DFT results

When trigonal Pt2SSe5V in P3m1 (ferromagnetic configuration) is calculated with HSE06, the calculated energy band gap is 0.00 eV.
When orthorhombic CaCl3Li in Cmc2_1 is calculated with HSE06+D3(BJ), the calculated smallest direct gap is 7.015 eV.
We ran PBEsol on trigonal CrMo2N4Nb in P-3m1 and found that its average volume per atom is 9.6 Å³/atom.
When orthorhombic AlCuTi in Imma is calculated with r2SCAN, the average volume per atom is 14.5 Å³/atom.
When tetragonal AgMnSc2 in P4/mmm is calculated with PBEsol+SOC, the N(E) within ~0.2 eV of E_F is 0.935 states/eV per atom, the largest local spin magnetic moment μ_spin is 1.286 Bohr magnetons and the highest atom-resolved orbital moment m_L in absolute value is 0.008 Bohr magnetons.
When thortveitite (Sc2Si2O7) in C2/m is calculated with r2SCAN, the average electron effective mass is 1.96 m₀.
When tetragonal Hg2Pb3S4Se in I-4m2 is calculated with MACE-MPA-0 (machine-learned potential) (remark: without LO-TO splitting), the highest optical phonon frequency at Γ is 224 cm⁻¹.
We ran B1WC on monoclinic Br4Cl2InLu in C2 and found that its calculated energy band gap is 3.97 eV.
We ran r2SCAN on CGeTi2 MAX phase in P6_3/mmc and found that its lattice parameter a is 3.089 angstrom, its lattice constant c is 12.89 angstrom, its theoretical density is 5.621 g/cm^3 and its mean distance to the closest neighbouring atom is 2.277 angstrom. When it is measured, a = 3.07, c = 12.93 Å (MAX phase) and the density is 5.68 g/cm³ (theoretical density from lattice parameters).
We ran SevenNet-l3i5 (machine-learned potential) on cubic Cd7Pd3 in Im-3m and found that its ΔE_f is -0.23 eV/atom.
When trigonal Ag2BiIn5Ni2 in P3m1 is calculated with SevenNet-0 (machine-learned potential), the ΔE_f is -0.03 eV/atom.
When CoSn2 in I4/mcm (+3% uniaxial strain along [100], other dimensions held) is calculated with PBEsol, the N(E) within ~0.2 eV of E_F is 0.509 states/eV per atom, the elastic strain energy is 10.58 meV per atom and the uniaxial stress σ (positive in tension) is 6.247 GPa.
When Zr3In in P63/mmc is calculated with r2SCAN, the calculated energy band gap is 0.00 eV.
We ran PBEsol on rhombohedral Cd2MgTe7Zn4 in R3m (+1.5% (0001) biaxial strain, out-of-plane dimension fixed) and found that its average electron effective mass is 0.08 m₀.
When tetragonal MoO4Sr (external pressure of 16 GPa) is calculated with DSH, the calculated energy band gap is 6.65 eV.
When orthorhombic Se3Zr in Cmcm (-2% (010) biaxial strain) is calculated with r2SCAN+D3(BJ), the average volume per atom is 23.6 Å³/atom. Experimentally, unstrained Se3Zr (P21/m) has a volume of 23.89 Å³/atom (diffraction).